Formula & Space group & System & expt. & Functional & Remark & Result \\
\hline
YAuO2 & P63/mmc & - & - & GGA-PBEsol & doubtful & harmonic mean of the directional hole effective masses 0.787 m_e \\
W2MoSe6 & P-6m2 & +1.5% (0001) biaxial strain & - & PET-MAD-S 1.6+D3(BJ) (machine-learned potential) & - & volume 22 Å^3/atom \\
CuGa2Te4 & I-42m & started as Fmm2 & - & HSE & - & N(E) within ~0.2 eV of E_F 0.398 states/eV per atom \\
orthorhombic dichromium boride & - & uniaxial strain ∥ [100]: +4.5% & - & r²SCAN & - & total energy per atom referenced to zero strain 27.53 meV per atom; applied uniaxial stress (σ > 0 for tension) 20.75 GPa \\
ordered MnS0.75Se0.25 & P3m1 & - & - & SevenNet-l3i5 (machine-learned potential) & - & Hill-averaged shear modulus G_H 13.43 GPa; Young's modulus (Voigt–Reuss–Hill average) 37.74 GPa; single-crystal elastic constant C11 85.87 GPa; single-crystal elastic constant C12 60.66 GPa; single-crystal elastic constant C13 54.45 GPa; single-crystal elastic constant C33 84.62 GPa \\
MoNbS4 & Pmmn & - & - & LDA & - & volume 18 Å^3/atom \\
Ta3Nb2Fe & Cmmm & spins ferromagnetic & - & GGA-PBEsol & - & magnetic moment 0.0 μB per atom \\
NbMoCo10 & R-3 & - & - & r²SCAN & - & magnetic moment 1.1 μB per atom \\
LaY4 & R-3m & - & - & MS-PBEl & - & N(E) within ~0.2 eV of E_F 1.591 states/eV per atom \\
L12 NbCo3 & Pm-3m & -1.6% uniaxial strain along [001] & - & SCAN & - & N(E) within ~0.2 eV of E_F 0.693 states/eV per atom; mean carrier speed at the Fermi energy 3.063 10⁵ m/s \\
Nd2Ni4AlSi3 & P-4m2 & - & - & PBEsol+SOC & - & magnetic moment 0.7 μB per atom \\
Sr2Ti2Sb2OF2 & I4/mmm & (001)-plane biaxial strain: +2.25%, cell clamped out of plane & - & PBEsol+U & - & N(E) within ~0.2 eV of E_F 0.403 states/eV per atom \\
Mg2Ni2Ga3 & C2/m & - & - & GGA-PBEsol & - & N(E) within ~0.2 eV of E_F 0.305 states/eV per atom \\
AuNbN2 & R-3m & - & - & PET-OMAD-S (machine-learned potential) & - & bulk elastic modulus 205 GPa \\
FeGaI6 & Cm & at 1 GPa & - & LDA & - & magnetic moment 0.6 μB per atom \\
ordered Ga0.2Al0.8As & I-4m2 & uniaxial strain ∥ [110]: -1% & - & B3PW91 & - & computed minimum direct band gap 2.575 eV \\
NiSiP2 & P-4m2 & -1% (001) biaxial strain & - & PBEsol+DMFT & - & largest paramagnetic-state d-shell local moment at long times 0.073 Bohr magnetons; max. d-shell μ_inst 1.014 Bohr magnetons; quasi-particle mass in units of the bare band mass 1.223 \\
CuO2 & Cmcm & - & - & LDA & - & N(E) within ~0.2 eV of E_F 0.917 states/eV per atom \\
ScCo2 & Fd-3m & - & volume 13.63 Å³/atom (diffraction) & HISS & doubtful & volume 14 Å^3/atom \\
CoPd3 & Cmmm & - & - & HSE & - & volume 15 Å^3/atom \\
Sc4In3N7 & I4/mmm & I4/mmm configuration, 38% heteroatomic pairs & - & r²SCAN & - & volume 12 Å^3/atom \\
LaHfSbO6 & P312 & +1% (11-20) biaxial strain & - & SevenNet-0 (machine-learned potential) & - & volume 15 Å^3/atom \\
Ge2C3 & Imma & - & - & HISS & - & N(E) within ~0.2 eV of E_F 0.189 states/eV per atom \\
NiPtAgCuRu4 & Pmm2 & - & - & GGA-PBEsol & - & N(E) within ~0.2 eV of E_F 1.548 states/eV per atom \\
Ti8Fe6IrPt & I4/mmm & - & - & r2SCAN+rVV10 & - & N(E) within ~0.4 eV of E_F 0.697 states/eV per atom \\
CoIr3 & I4/mmm & on the lattice of CoPt3 & - & GGA-PBEsol & - & magnetic moment 0.5 μB per atom \\
tetragonal LaVO4 & I41/amd & - & - & TPSS & - & effective mass of electrons 1.24 m_e \\
ordered In0.5Ga0.5Te & I222 & at 2 GPa & - & r2SCAN+rVV10 & - & volume 28 Å^3/atom \\
Y2Pt2Ga3 & C2/m & at the lattice parameters of Y2Ni2Ga3 & - & r²SCAN & - & mean nearest-neighbour distance 2.615 Å; average Pt-site bond length (10 nearest neighbors) 2.753 Å \\
Ti3Co4Al & P4/mmm & - & - & MS0 & - & magnetic moment 0.4 μB per atom \\
Ag2Cu5 & I4/mmm & - & - & optB88-vdW & - & computed bandgap 0.0 eV \\
V2MoO6 & P-31m & - & - & MACE-MPA-0 (machine-learned potential) & - & bulk elastic modulus 171 GPa \\